r2SCAN meta-GGA gives Fe4Co2PtNi3 (Amm2, No. 38) a density of states within about 0.2 eV of the Fermi energy of 0.662 states/eV per atom, a spin polarisation near the Fermi level of -60.72 % and a largest local spin magnetic moment μ_spin of 3.068 Bohr magnetons. N12 gives ScAuIn5 (P4/mmm, No. 123) a heat of formation of -0.2 eV/atom. PET-OMat-S (machine-learned potential) predicts that Mg4In2AsPN8 (Pm, No. 6) has a shear modulus (VRH average) of 74.61 GPa, an isotropic Young's modulus in the Voigt–Reuss–Hill (VRH) scheme of 188.5 GPa, a ν_H of 0.263, a longitudinal wave speed c_L in a polycrystal of 7.222 km s⁻¹, a polycrystalline transverse sound velocity of 4.094 km s⁻¹ and an elastic Debye temperature θ_D of 580.9 K. rev-vdW-DF2 predicts that CCl4 (Cmc2_1, No. 36) (remark: doubtful) has a direction-averaged hole mass m_h (harmonic mean) of 2.269 m_e. r2SCAN meta-GGA gives KCu2PO4 (I-42m, No. 121) a V/N of 12 Å³/atom. HSE06 hybrid DFT predicts that rock-salt YN (Fm-3m) (+0.75% uniaxial strain along [001]) has a computed lowest direct band-gap energy E_dir of 1.534 eV, a strain energy E_s of 0.736 meV/atom and an applied uniaxial stress (σ > 0 for tension) of 2.133 GPa. In the lab, unstrained YN (Fm-3m) shows a smallest direct gap of 1.45 eV (powder, optical absorption edge). DFT (PBEsol) predicts that AgBGeO4 (I-4) has a median ħω of optical transitions of 9.548 eV. r2SCAN meta-GGA predicts that SrYF5 (C2/c) has a heat of formation of -4.4 eV/atom.